{"formula": "In8PAs3Sb4", "sg": "Pm", "case": "neutral As-on-Sb antisite (site 4 of 4), 32-atom cell", "xc": "HSE06", "calculated energy gap between occupied and unoccupied states [eV]": 0.000}
{"formula": "C3 Mo4 Si1", "sg": "Pmm2", "xc": "r²SCAN", "density of electronic states g(E) within roughly 0.4 eV on either side of the Fermi level [states/eV per atom]": 0.343}
{"formula": "H6 Li1 Na1 Si1", "sg": "P312", "case": "neutral sodium on the silicon site (Na_{Si}), 72-atom cell, μi = μi(pure element)", "xc": "vdW-DF-cx", "remark": "doubtful: it includes the strain energy of another functional's geometry", "E_form [eV]": 6.2}
{"formula": "ordered Mg0.5Hg0.5S(010)", "sg": "Cm", "case": "8.2 Å thin film", "xc": "HSE06", "electron affinity (EA) [eV]": 3.9}
{"formula": "Cr2 La3 N6", "sg": "I4/mmm", "measured": "a = 3.853, c = 20.508 Å", "xc": "PBEsol", "lattice constant a [Å]": 3.805, "c [Å]": 19.77, "ρ [g cm⁻³]": 7.020, "mean nearest-neighbour distance [Å]": 2.046, "minimum interatomic distance [Å]": 1.789}
{"formula": "Nb2Ru", "sg": "P-3m1", "xc": "PBEsol", "volume per atom [Å³ per atom]": 16}
{"formula": "Cu1 Pt5(110)", "sg": "P4/mmm", "case": "3.9 Å thin film", "xc": "r²SCAN", "remark": "doubtful", "density of electronic states g(E) within roughly 0.2 eV on either side of the Fermi level [states/eV per atom]": 1.419}
{"formula": "V4 W5(100)", "sg": "I4/mmm", "case": "9.2 Å thin film", "xc": "PBEsol", "electron work function [eV]": 3.9}
{"formula": "B4 Ga3 P7", "sg": "I-4m2", "case": "aluminum replacing boron (Al_{B}) (site 1 of 2), doped with 12.5% aluminum", "xc": "HISS", "calculated maximum gap around the Fermi energy [eV]": 1.428, "calculated energy gap between occupied and unoccupied states [eV]": 1.428}
{"formula": "O6 Pb2 Sb1 Y1", "sg": "C2/m", "case": "neutral yttrium on the antimony site (Y_{Sb}), simulation box of 40 atoms", "xc": "DD-PBE0", "calculated maximum gap around the Fermi energy [eV]": 1.865, "calculated energy gap between occupied and unoccupied states [eV]": 1.109, "total spin moment ms of the cell [μB]": 2, "largest atomic spin magnetic moment [μB]": 0.354}
{"formula": "In3 La9 O2", "sg": "P-3m1", "case": "scandium replacing indium (Sc_{In}) (site 2 of 2), site fraction 1/6", "xc": "HSE06", "substitution energy [eV]": 1.9}
{"formula": "Co2 Mg1 Zr1", "sg": "Fm-3m", "xc": "PET-OMat-S (machine-learned potential)", "remark": "without LO-TO splitting", "highest optical phonon frequency at Γ [cm-1]": 311}
{"formula": "Cu2 Ga1 Mn1 Se4", "sg": "I-42m", "case": "neutral vacancy on the gallium sublattice (V_{Ga}), simulation box of 32 atoms", "xc": "r²SCAN+rVV10", "density of electronic states g(E) within roughly 0.4 eV on either side of the Fermi level [states/eV per atom]": 0.469, "near-EF spin polarization [%]": 52.62, "total spin moment ms of the cell [μB]": 13.01, "largest atomic spin magnetic moment [μB]": 4.231}
{"formula": "Ag2Sn", "sg": "I4/mmm", "case": "(100) surface, 5.5 Å film", "xc": "PBEsol+D3", "density of electronic states g(E) within roughly 0.2 eV on either side of the Fermi level [states/eV per atom]": 0.287}
{"formula": "Br2 In1 Rb1", "sg": "C2/c", "xc": "MACE-MPA-0 (machine-learned potential)", "remark": "doubtful: it relaxed to a cell whose proportions differ from the given one's by over 8%", "θD^el [K]": 105.4}
{"formula": "Au1 Ge2 Zr2(100)", "sg": "P4/mbm", "case": "13.6 Å thin film", "xc": "PBEsol", "surface energy [J/m2]": 1.8}
{"formula": "ordered Ti2Mo0.5W0.5SeTe5", "sg": "Cm", "xc": "r²SCAN+rVV10", "average bond length from Mo to its 6 closest atoms [Å]": 2.705, "average bond length from W to its 6 closest atoms [Å]": 2.700}
{"formula": "FeNi5P", "sg": "P4/mmm", "xc": "PBEsol", "density of electronic states g(E) within roughly 0.4 eV on either side of the Fermi level [states/eV per atom]": 0.656, "near-EF spin polarization [%]": -34.33, "largest atomic spin magnetic moment [μB]": 3.031, "MAE (positive for easy axis) [meV/atom]": -0.006, "MAE per unit volume (positive for easy-axis anisotropy) [MJ/m³]": -0.083, "orbital moment m_orb of the most strongly magnetic element [μB]": 0.056}
{"formula": "ordered In2.5Al0.5NAs2", "sg": "P3m1", "xc": "r²SCAN", "density of electronic states g(E) within roughly 0.4 eV on either side of the Fermi level [states/eV per atom]": 0.077}
{"formula": "ThPt2B2C", "sg": "I4/mmm", "case": "(100) surface, 7.6 Å film", "xc": "PBEsol", "electron work function [eV]": 4.5}
{"formula": "SnPt3S8", "sg": "P2/m", "case": "sheet, 1 layer", "xc": "HSE06+D3", "calculated VBM–CBM gap [eV]": 2.4}
{"formula": "Al1 Fe1 Ge1(001)", "sg": "P4/nmm", "case": "16.4 Å thin film", "xc": "r²SCAN", "mean nearest-neighbour distance [Å]": 2.426, "vertical distance between the film's topmost and bottommost nuclei [Å]": 13.84, "minimum interatomic distance [Å]": 2.386}
{"formula": "Al5 Ba1 Pd2", "sg": "Immm", "xc": "PBEsol", "calculated VBM–CBM gap [eV]": 0.0}
{"formula": "Al2 Fe3(010)", "sg": "Fdd2", "case": "6.1 Å thin film", "xc": "HSE06", "remark": "doubtful: the cells may differ in a second way, such as a distortion that only some of them made, so their differences needn't come from the stated change", "density of electronic states g(E) within roughly 0.2 eV on either side of the Fermi level [states/eV per atom]": 0.322, "near-EF spin polarization [%]": -15.58, "largest atomic spin magnetic moment [μB]": 2.966}
{"formula": "ordered Si0.5Ge0.5", "sg": "P2_1/m", "measured": "Si0.5Ge0.5 (alloy, amorphous): optical gap = 1.43 eV (film, hydrogenated a-Si,Ge:H, about 50 at.% Ge, magnetron sputtered, Tauc plot)", "xc": "HSE06", "calculated maximum gap around the Fermi energy [eV]": 1.117, "calculated energy gap between occupied and unoccupied states [eV]": 1.117}
{"formula": "ordered ZnS0.375Se0.375Te0.25", "sg": "P3m1", "case": "arsenic replacing tellurium (As_{Te}) (site 1 of 2), site fraction 1/6", "xc": "DD-RSH-CAM", "remark": "doubtful", "total spin moment ms of the cell [μB]": 0.000, "largest atomic spin magnetic moment [μB]": 0.000}
{"formula": "Ru1 Sn2", "sg": "I4/mcm", "case": "osmium replacing ruthenium (Os_{Ru}), doped with 25% osmium", "xc": "HSE06", "density of electronic states g(E) within roughly 0.4 eV on either side of the Fermi level [states/eV per atom]": 0.448}
{"formula": "Al2 O9 Y4", "sg": "P2_1/c", "measured": "a = 7.386, b = 10.469, c = 11.103 Å (powder X-ray diffraction, on the paper's own axes), density = 4.497 g/cm³ (ceramic, 99.5% dense, spark plasma sintered at 1800 C, Archimedes)", "xc": "PBEsol", "lattice constant a [Å]": 7.330, "b [Å]": 10.43, "c [Å]": 11.10, "ρ [g cm⁻³]": 4.566, "mean nearest-neighbour distance [Å]": 1.944, "lattice angle β of the conventional cell [deg]": 108.4}
{"formula": "Nb5 Ta8", "sg": "P-1", "case": "neutral tantalum on the niobium site (Ta_{Nb}) (site 3 of 3), simulation box of 26 atoms", "xc": "r²SCAN", "average outward displacement of the defect's nearest neighbors [Å]": 0.011, "maximum displacement of a host atom from its unrelaxed position [Å]": 0.024}
{"formula": "Hf1 Nb1 Zn2", "sg": "P4/mmm", "case": "neutral vacancy on the hafnium sublattice (V_{Hf}), 32-atom cell, μi = μi(pure element)", "xc": "r²SCAN", "E_form [eV]": 2.8}
{"formula": "ordered Mg0.75Zn0.25O(010)", "sg": "Cm", "case": "8.2 Å thin film", "xc": "r²SCAN", "surface energy [J/m2]": 1.5}
{"formula": "Au1 Y2 Zn1", "sg": "P4/mmm", "xc": "rev-vdW-DF2", "density of electronic states g(E) within roughly 0.4 eV on either side of the Fermi level [states/eV per atom]": 0.750}